Calculated properties

## InGa3Al2N6 (P3m1)
DFT (PBEsol) results
electron effective mass m*: 0.18 mₑ

## BaCaCu2O4 (Amm2)
DFT (PBE) results
lattice parameter along the a axis: 4.021 Å
length of lattice vector b: 3.738 Å
lattice constant c: 16.28 Å
theoretical density: 5.001 g/cm³
nearest-neighbor distance averaged over all atoms: 2.059 Å
shortest Ca nearest-neighbour distance: 2.461 Å

## SrEuAl8 (Cmmm), under biaxial strain of -1.5% in the (001) plane
DFT (PBE) results
mean atomic volume: 21.4 Å^3/atom

## WCu (P4/mmm)
DFT (PBE) results
DOS within ~0.2 eV of EF: 0.794 states/eV per atom
average Fermi velocity: 4.835 10⁵ m/s

## Ba2TiSnO6 (Fm-3m), under biaxial strain of +2.4% in the (001) plane
r²SCANh results
computed band gap Eg: 3.94 eV

## W3MoS4Se4 (P3m1), under biaxial strain of -3% in the (0001) plane
GLLB-SC results
hole effective mass mh* harmonically averaged over directions: 0.793 mₑ

## B2 MgY
DFT-LDA results
remark: without LO-TO splitting
highest phonon wavenumber at q = 0 (without LO–TO splitting): 234 1/cm

## Nd3Fe4Ni9B2 (P6/mmm)
DFT (PBE) results
ΔEf: -0.27 eV/atom

## HfTiN2 (Pmmn)
MACE-MPA-0 (machine-learned potential) results
bulk modulus: 274 GPa

## MgZn2O3 (Cmc21), -0.8% uniaxial strain along [010]
DFT (PBEsol) results
computed minimum vertical band gap: 1.248 eV
experiment: MgZn2O3 (alloy, P63mc): band gap 3.99 eV (film, optical transmission)

## AlB2-type yttrium disilicide
vdW-DF2 results
mean atomic volume: 20.8 Å^3/atom
experiment: volume 17.71 Å³/atom (diffraction)

## Ni (Fm-3m)
r²SCAN+rVV10 results
mean atomic volume: 10.4 Å^3/atom
experiment: volume 10.94 Å³/atom (diffraction)

## FePt2Ni4 (R-3m), under biaxial strain of -2.4% in the (0001) plane
EAM (force field) results
ΔE vs. the undeformed cell: 16.00 meV atom⁻¹
mean in-plane stress (negative in compression): -9.400 GPa

## Sc2GeHfO7 (Cm)
HSEsol results
computed minimum vertical band gap: 6.260 eV

## geikielite (magnesium titanium trioxide), P = 9 GPa
DFT (PBEsol) results
lattice parameter along the a axis: 4.987 Å
lattice constant c: 13.57 Å
theoretical density: 4.096 g/cm³
nearest-neighbor distance averaged over all atoms: 1.880 Å
shortest Ti nearest-neighbour distance: 1.849 Å
longest Ti–neighbour distance in the first coordination sphere: 2.066 Å
experiment: MgTiO3 (geikielite, R-3) at ambient pressure: a = 5.056, c = 13.902 Å (powder, 298 K, average of database entries); MgTiO3 (hexagonal, R-3) at ambient pressure: density 3.85 g/cm³ (298 K)

## half-Heusler TiPtGe (F-43m), uniaxially strained by +0.8% along [001]
DFT (PBE) results
static relative permittivity: 25.0